{"formula": "VWRhPt", "sg": "Pmmm", "case": "+3% shear strain between [100] and [001]", "xc": "DFT (PBEsol)", "remark": "without LO-TO splitting", "highest zone-center phonon frequency [cm⁻¹]": 252}
{"formula": "Al2NP", "sg": "Pmn21", "xc": "r2SCAN meta-GGA", "remark": "without LO-TO splitting", "highest zone-center phonon frequency [cm⁻¹]": 636}
{"formula": "SnGe3Pb6", "sg": "I-4m2", "xc": "HSE06 hybrid DFT", "remark": "without LO-TO splitting", "highest zone-center phonon frequency [cm⁻¹]": 183}
{"formula": "CaPdAlSi2", "sg": "I-4m2", "xc": "MACE-MPA-0 (machine-learned potential)", "remark": "without LO-TO splitting", "highest zone-center phonon frequency [cm⁻¹]": 400}
{"formula": "PbSn2S2Se", "sg": "Cmc21", "xc": "HSE06 hybrid DFT", "remark": "without LO-TO splitting", "highest zone-center phonon frequency [cm⁻¹]": 232}
{"formula": "Cs2PbSb2", "sg": "Ibam", "xc": "HSE06 hybrid DFT", "remark": "without LO-TO splitting", "highest zone-center phonon frequency [cm⁻¹]": 151}
{"formula": "YTlGeBr6", "sg": "P312", "xc": "DFT (PBEsol)", "remark": "without LO-TO splitting", "highest zone-center phonon frequency [cm⁻¹]": 199}
{"formula": "Cs3Li3Bi2", "sg": "R-3m", "xc": "r2SCAN meta-GGA", "remark": "without LO-TO splitting", "highest zone-center phonon frequency [cm⁻¹]": 421}
{"formula": "wurtzite CdS", "sg": "P63mc", "xc": "r2SCAN meta-GGA", "remark": "without LO-TO splitting", "highest zone-center phonon frequency [cm⁻¹]": 295, "experiment": "CdS (F-43m): highest zone-centre phonon 246 cm⁻¹ (film, 4.1 nm, 100 K, in situ resonant Raman)"}
{"formula": "RbCdYBr5Cl", "sg": "P1", "case": "+1% [001] uniaxial strain", "xc": "r2SCAN meta-GGA", "remark": "without LO-TO splitting", "highest zone-center phonon frequency [cm⁻¹]": 248}
{"formula": "In2PAs", "sg": "R3m", "case": "biaxial ε_∥ = +2%, (0001) plane", "xc": "PET-OMat-S (machine-learned potential)", "remark": "without LO-TO splitting", "highest zone-center phonon frequency [cm⁻¹]": 297}
{"formula": "La3Y3Bi3Te2Se", "sg": "Cm", "xc": "PET-MAD-S 1.6 (machine-learned potential)", "remark": "without LO-TO splitting", "highest zone-center phonon frequency [cm⁻¹]": 146}
{"formula": "Ni2CuIn", "sg": "I-4m2", "xc": "DFT (PBEsol)", "remark": "without LO-TO splitting", "highest zone-center phonon frequency [cm⁻¹]": 245}
{"formula": "W2TiMoS8", "sg": "P3m1", "xc": "r²SCAN+rVV10", "remark": "without LO-TO splitting", "highest zone-center phonon frequency [cm⁻¹]": 463}
{"formula": "AgCuF6", "sg": "P312", "xc": "SevenNet-l3i5 (machine-learned potential)", "remark": "without LO-TO splitting", "highest zone-center phonon frequency [cm⁻¹]": 403}
{"formula": "GaVO4", "sg": "I-4", "case": "at a pressure of 4 GPa", "xc": "r2SCAN meta-GGA", "remark": "doubtful: it relaxed to a cell whose proportions differ from the given one's by over 8%; without LO-TO splitting", "highest zone-center phonon frequency [cm⁻¹]": 912}